{"formula": "cubic Au4Mg3Zr", "sg": "Im-3m", "case": "constrained to the Mg3ZrIr4 lattice", "xc": "hybrid DFT (HSE06)", "density of states within about 0.2 eV of the Fermi level [states/eV per atom]": 0.418}
{"formula": "tetragonal NPSc2", "sg": "P4/mmm", "case": "pressure: 1.5 GPa", "xc": "HSE12", "volume [Å³ per atom]": 15.0}
{"formula": "SrAg2P4", "sg": "I4/mmm", "xc": "LAK", "density of states within about 0.2 eV of the Fermi level [states/eV per atom]": 0.343}
{"formula": "Ca8N2P2TeSe", "sg": "Amm2", "xc": "DFT (r2SCAN)", "volume [Å³ per atom]": 23.5}
{"formula": "tetragonal AlSc2", "sg": "I4/mmm", "xc": "DFT (PBEsol)", "resistivity from phonons at 300 K (in the basal plane) [μΩ cm]": 35.81, "resistivity from phonons at 300 K (along c) [μΩ cm]": 55.76, "electron-phonon coupling constant λ": 0.330, "electrons' mean free path at 300 K [nm]": 4.177}
{"formula": "tetragonal N4NbV3", "sg": "I4/mmm", "xc": "r²SCAN+SOC", "density of states within about 0.2 eV of the Fermi level [states/eV per atom]": 0.785}
{"formula": "orthorhombic AuCu5Sn2", "sg": "Amm2", "xc": "MACE-MPA-0 (machine-learned potential)", "lowest optical phonon at the zone centre (negative if imaginary) [cm⁻¹]": 56.88}
{"formula": "Cd2HgZn3Te6", "sg": "P3m1", "xc": "hybrid DFT (HSE06)", "calculated band gap [eV]": 1.24}
{"formula": "orthorhombic CuKO2", "sg": "Cmcm", "xc": "PET-OMAD-S (machine-learned potential)", "volume [Å³ per atom]": 17.2, "lab value": "volume 17.39 Å³/atom (diffraction)"}
{"formula": "orthorhombic Ge3MoPd3Ti2", "sg": "Amm2", "xc": "DFT (r2SCAN)", "remark": "doubtful", "resistivity at 300 K [μΩ cm]": 368.1}
{"formula": "tetragonal Al2CoSc", "sg": "P4/mmm", "xc": "PBEsol+SOC", "density of states within about 0.4 eV of the Fermi level [states/eV per atom]": 0.748}
{"formula": "VPtGa", "sg": "F-43m", "xc": "DFT (r2SCAN)", "mean electron effective mass [electron masses]": 0.24}